When Ag2H6SeSO10 [P1, no. 1] is calculated with MACE-MPA-0 (machine-learned potential) (remark: without LO-TO splitting), the top optical phonon is 3176 cm⁻¹. We ran SevenNet-l3i5 (machine-learned potential) on CdSrO2 [R-3m, no. 166] (remark: without LO-TO splitting) and found that its top optical phonon is 411 cm⁻¹. When HfZrAu2Al2 [P-62m] is calculated with PET-OMat-S (machine-learned potential) (remark: without LO-TO splitting), the top optical phonon is 318 cm⁻¹. We ran PBE on NbTaRb2S6 [Fm-3m, no. 225] (remark: without LO-TO splitting) and found that its top optical phonon is 454 cm⁻¹. When NbWMo2 [P2/m] is calculated with PET-OMat-S (machine-learned potential) (remark: without LO-TO splitting), the top optical phonon is 253 cm⁻¹. We ran PBE on NbAlB4 [Pmmm] (remark: without LO-TO splitting) and found that its top optical phonon is 949 cm⁻¹. We ran MACE-MPA-0+D3(BJ) (machine-learned potential) on ordered AlP0.25Sb0.75 [Pmm2, no. 25] (remark: without LO-TO splitting) and found that its top optical phonon is 386 cm⁻¹. We ran MACE-MPA-0 (machine-learned potential) on Zn4CuAs3 [P-6m2, no. 187] (remark: doubtful: it relaxed to a cell whose proportions differ from the given one's by over 8%; without LO-TO splitting) and found that its top optical phonon is 190 cm⁻¹. When PtRh [R-3m, no. 166] (+2.4% shear strain between [1-100] and [11-20]) is calculated with PET-OMAD-S (machine-learned potential) (remark: without LO-TO splitting), the top optical phonon is 225 cm⁻¹. When ordered Ge0.75Si0.25 [P-4m2, no. 115] (+3% shear strain between [100] and [001]) is calculated with Tersoff (force field) (remark: without LO-TO splitting), the top optical phonon is 437 cm⁻¹. We ran PBEsol on RbCsGeI6 [F-43m, no. 216] (on the lattice of CsRbSnI6) (remark: without LO-TO splitting) and found that its top optical phonon is 167 cm⁻¹. We ran PET-OMAD-S (machine-learned potential) on SiC [Imm2] (remark: without LO-TO splitting) and found that its top optical phonon is 904 cm⁻¹. Experiment gives SiC (3-layer polytype, F-43m) a highest zone-centre phonon of 795 cm⁻¹ (Raman).